When cubic Ba₂GaSbO₆ (space group #225) is calculated with vdW-DF-C09, the E_form is -2.52 eV atom⁻¹.

When tetragonal AgNi (space group #123) is calculated with EAM (force field) (remark: without LO-TO splitting), the highest phonon wavenumber at q = 0 (without LO–TO splitting) is 223 cm^-1.

We ran DFT-PBEsol on bct In (+2% uniaxial strain along [001]) and found that its mean atomic volume is 25.7 A^3/atom. Experiment gives unstrained In (I4/mmm) a volume of 26.14 Å³/atom (diffraction).

We ran r2SCAN+D3(BJ)-ATM on C2H6Cd (space group P21/c) (at 0.5 GPa) (remark: doubtful) and found that its electron effective mass m* is 0.84 m₀.

We ran DD-RSH-CAM on triclinic C₂₈H₃₀O₂S₂ (space group #2) (at 1 GPa) and found that its calculated band gap is 2.38 eV.

When cubic Sr₂BiTaO₆ (space group #225) is calculated with MGGAC, the electron effective mass m* is 0.70 m₀.

We ran hybrid DFT (HSE06) on triclinic MnPd₄Ni (space group #2) and found that its electronic density of states near the Fermi level (within about 0.4 eV) is 0.370 states/eV per atom, its near-EF spin polarization is -15.84 % and its maximum atom-resolved spin moment is 4.404 Bohr magnetons.

When Ag2BiAsSe4 (space group Imma) is calculated with DFT (r2SCAN), the mean atomic volume is 23.2 A^3/atom.

When Sr2Ba2SiGe (space group Imma) is calculated with MACE-MPA-0 (machine-learned potential), the mean atomic volume is 37.9 A^3/atom.

When Zn5SeTe4 (space group I-4m2) is calculated with DFT-PBEsol, the lowest Γ-point phonon frequency excluding acoustic modes (imaginary reported as negative) is 42.55 cm^-1.

When tetragonal AgAlSe₂ (space group #115) is calculated with TASK, the onset energy of strong light absorption (abs. coeff. 10/μm) is 4.093 eV, the reflectivity at 589 nm is 16.18 %, the index of refraction at 589 nm is 2.346, the extinction coefficient at 589 nm is 0.000, the index of refraction at 193 nm is 2.389 and the extinction coefficient at 193 nm is 1.428. When AgAlSe2 (chalcopyrite, I-42d) is measured, the refractive index is 2.47.

When cubic Cs₃SF (space group #221) (on the lattice of Rb3SF) is calculated with DSH (remark: doubtful: the result may have an error that comes from the set-up or the analysis), the median optical transition energy is 9.782 eV.

When rhombohedral Pd₃Co₂AgIn₂ (space group #160) is calculated with DFT-PBEsol, the E_form is -0.03 eV atom⁻¹.

We ran DFT-PBEsol on cubic Ba₂IrO₆ (space group #225) (+3% biaxial strain in the (110) plane) and found that its electronic density of states near the Fermi level (within about 0.2 eV) is 0.602 states/eV per atom, its strain energy per atom is 7.848 meV/atom and its mean biaxial stress (tension positive) is 2.764 GPa.

When TiSn2S3Se3 (space group R3) is calculated with PET-OMat-S+D3(BJ) (machine-learned potential), the lowest Γ-point phonon frequency excluding acoustic modes (imaginary reported as negative) is 52.88 cm^-1.

When tetragonal CdSnN₂ (space group #141) is calculated with PET-OMat-S (machine-learned potential), the second-order elastic constant C44 is 76.49 GPa, the Voigt-Reuss-Hill Poisson ratio ν_VRH is 0.294, the longitudinal sound velocity vl (polycrystalline) is 5.176 km s⁻¹, the isotropic aggregate VS is 2.796 km s⁻¹ and the Debye temperature from elastic wave velocities is 390.8 K.

We ran DFT (LDA) on tetragonal CaLiGa₃ (space group #119) (-1.5% uniaxial strain along [100]) and found that its mean atomic volume is 18.1 A^3/atom.

We ran DD-RSH-CAM on rhombohedral CsSbTe₂ (space group #160) (+3.6% shear strain between [0001] and [11-20]) and found that its calculated lowest direct bandgap is 1.625 eV.

When gurimite (Ba₃V₂O₈) (-2% biaxial strain in the (0001) plane) is calculated with DFT (r2SCAN), the hole effective mass (harmonic mean over directions) is 2.250 m₀, the strain energy per atom is 5.875 meV/atom and the mean biaxial stress (tension positive) is -2.772 GPa.

We ran rev-vdW-DF2 on hexagonal V₂MoTe₆ (space group #187) and found that its maximum atom-resolved spin moment is 0.878 Bohr magnetons.

When trigonal H₈TiP₂F₆ (space group #164) is calculated with r2SCAN+D3(BJ), the calculated band gap is 5.44 eV.

When monoclinic SnSb₂O₆ (space group #15) is calculated with M06-SX, the calculated lowest direct bandgap is 0.631 eV.

We ran WC on cubic BaSrSnBiO₆ (space group #216) (remark: doubtful: it includes the strain energy of another functional's geometry) and found that its E_form is -2.05 eV atom⁻¹.

We ran r2SCAN+D3(BJ) on cubic Ag₁₅P₄S₁₆Cl₃ (space group #220) (-1.5% biaxial strain in the (110) plane) (remark: doubtful: the cells may differ in a second way, such as a distortion that only some of them made, so their differences needn't come from the stated change) and found that its mean atomic volume is 21.1 A^3/atom. When unstrained Ag15P4S16Cl3 (I-43d) is measured, the volume is 21.49 Å³/atom (diffraction).